DFT results

Calculations on Pt4Pb7Sb [R3] with PBE yield a density of states within about 0.4 eV of the Fermi level of 0.513 states/eV per atom.
Calculations on CuNi4FeS8 [F-43m] with PBE yield a density of states within about 0.4 eV of the Fermi level of 0.573 states/eV per atom.
Calculations on WHfS4 [P-3m1] (on the lattice of WMoS4) with PBE+D3(BJ) yield a density of states within about 0.4 eV of the Fermi level of 0.196 states/eV per atom.
Calculations on Co3Ni2Si10 [Immm] (+3.6% shear strain between [001] and [100]) with r²SCAN (remark: doubtful: the average over energy may be far from the value at the Fermi level itself, and can even change the other way) yield a density of states within about 0.4 eV of the Fermi level of 0.208 states/eV per atom.
Calculations on TiSiGe [C2/m] (-1.2% biaxial strain in the (001) plane) with revTPSS yield a density of states within about 0.4 eV of the Fermi level of 0.300 states/eV per atom.
Calculations on NbSiC2 [Ima2] with PBEsol yield a density of states within about 0.4 eV of the Fermi level of 0.430 states/eV per atom.
Calculations on Hf2WTaO8 [Cmmm] (-3% biaxial strain in the (001) plane) with LDA yield a density of states within about 0.4 eV of the Fermi level of 0.533 states/eV per atom and a mean in-plane stress, positive in tension of -10.38 GPa.
Calculations on YFe2 [P63/mmc] (+2.25% biaxial strain in the (0001) plane) with PBEsol yield a density of states within about 0.4 eV of the Fermi level of 1.054 states/eV per atom, a spin polarisation near the Fermi level of -17.66 %, a largest spin moment on one atom of 1.832 μB, an energy relative to the unstrained cell of 8.262 meV/atom and a mean in-plane stress, positive in tension of 3.562 GPa. Experiment gives unstrained YFe2 (cubic, Fd-3m) an ordered moment of 1.77 μB (for Fe, from net magnetization and neutron Y moment).
Calculations on Hf2MoNbO8 [Amm2] with PBEsol yield a density of states within about 0.4 eV of the Fermi level of 0.234 states/eV per atom, a spin polarisation near the Fermi level of -89.48 % and a largest spin moment on one atom of 1.517 μB.
With PBE, we obtain for MoCoAl10 [R-3] a density of states within about 0.4 eV of the Fermi level of 0.468 states/eV per atom.
Calculations on MnPd2 [Pnma] (+2% biaxial strain in the (001) plane, other dimensions held) with PBEsol yield a density of states within about 0.4 eV of the Fermi level of 0.530 states/eV per atom, a largest spin moment on one atom of 3.827 μB, an energy relative to the unstrained cell of 12.73 meV/atom and a mean in-plane stress, positive in tension of 6.842 GPa. In experiments on unstrained MnPd2 (orthorhombic, Pnma), the ordered moment is 4 μB (powder, for Mn, sample with 32 at% Mn, neutron diffraction).
Calculations on palladium diarsenide (PdAs2) [Pa-3] with PBE yield a density of states within about 0.4 eV of the Fermi level of 0.287 states/eV per atom, a shear modulus (Hill average) of 46.84 GPa, a Young's modulus (Hill average) of 123.1 GPa, an elastic constant C11 of 211.8 GPa, an elastic constant C12 of 59.32 GPa and an elastic constant C44 of 33.42 GPa.
Calculations on TiTaGeSi3 [C222] (-4.5% biaxial strain in the (010) plane, other dimensions held) with PBEsol yield a density of states within about 0.4 eV of the Fermi level of 0.269 states/eV per atom, an energy relative to the unstrained cell of 104.0 meV/atom and a mean in-plane stress, positive in tension of -28.61 GPa.
Calculations on Li3V3S5Se [Cm] (+1.5% biaxial strain in the (001) plane) with PBEsol yield a density of states within about 0.4 eV of the Fermi level of 0.521 states/eV per atom, an energy relative to the unstrained cell of 3.093 meV/atom and a mean in-plane stress, positive in tension of 2.229 GPa.
With PBEsol, we obtain for β-cobalt (spins alternating (111) planes) a density of states within about 0.4 eV of the Fermi level of 2.167 states/eV per atom and a largest spin moment on one atom of 0.000 μB. Experiment gives Co (cubic close-packed (fcc), nanocrystalline, Fm-3m) an ordered moment of 1.8 μB (film, 21.6 nm, for Co, 300 K, SQUID magnetometry).
Calculations on TaZr4Ti3Si8 [Pm] with LDA yield a density of states within about 0.4 eV of the Fermi level of 0.393 states/eV per atom.